## Cs<sub>2</sub>MoOBr<sub>5</sub> [No. 107]
DFT-LDA results
largest on-site spin moment: 0.894 μB

## PtNi<sub>5</sub> [No. 187], +1.5% isotropic strain within the (0001) plane
MEAM (force field) results
softest optical mode frequency at q = 0 (negative if unstable): 60.35 cm⁻¹

## Ge<sub>3</sub>TeSe<sub>8</sub> [No. 166], in the Sn<sub>3</sub>TeSe<sub>8</sub> lattice
r²SCAN+rVV10 results
density of states within about 0.4 eV of the Fermi energy: 0.253 states/eV per atom

## CuAu-ordered silver indium sulfide
DFT-LDA results
average volume per atom: 23.0 Å³/atom
measured: AgInS2 (R-3m): volume 19.76 Å³/atom (diffraction)

## Sc8CuRuRh2 [I4/mmm]
HSE results
theoretical energy gap: 0.00 eV

## ZnSc2Zr [P4/mmm]
HSE results
theoretical energy gap: 0.00 eV

## RuRh<sub>3</sub>Pt<sub>4</sub> [No. 123]
revTPSS results
average volume per atom: 14.6 Å³/atom

## Mg<sub>2</sub>CdS<sub>3</sub> [No. 9]
HSE results
theoretical energy gap: 3.59 eV